Calculated properties

Formula, Space group, Case, Functional, Result, experimental value
kesterite Cu2ZnGeS4, I-4, "niobium on the germanium site, 1 in 4", r2SCAN, cell spin magnetic moment 1 μB; max. atomic spin moment ms 0.734 μB, -
GaTaO4, Pbcn, "(010)-oriented surface, 17.4 Å film", HSE06, calculated energy band gap 4.67 eV, "bulk GaTaO4 (P2/c): band gap 4.61 eV (powder, diffuse reflectance)"
Hf2SnSe4Te2, P3m1, "In substituting for Hf (next to 3 Se and 3 Te), 1 in 8", HSE06+D3(BJ), density of states N(E) averaged over approximately EF ± 0.4 eV 0.137 states/eV per atom, -
Mo3Al8, C2/m, "silver on the aluminum site (site 4 of 4), 1 in 24", PBEsol, density of states N(E) averaged over approximately EF ± 0.4 eV 0.343 states/eV per atom, -